Simulation summary

Formula  Space group  Case  observed  Method  Result
hexagonal Mo3Mn3Pt2  P-6m2  under uniaxial strain of +2.4% in the [1-100] direction  -  PET-MAD-S 1.6 (machine-learned potential)  atomic volume 14 Å3/atom
cubic lithium antimonide  -  -  density = 3.29 g/cm³ (β), a = 6.572 Å (powder)  DFT (PBEsol)  calculated density 3.461 g/cc; average distance from each atom to its closest neighbor 2.811 Å; unit cell dimension a 6.492 Å; average distance from the Li site to its 8 nearest neighbors 2.811 Å
tetragonal SrAg2As2  P4/nmm  -  -  DFT-LDA  D(E) averaged from about 0.2 eV below to about 0.2 eV above E_F 0.305 states/eV per atom
orthorhombic PdPtSn2  Pmn21  -  -  DFT (PBEsol)  formation energy from the elements -0.6 eV per atom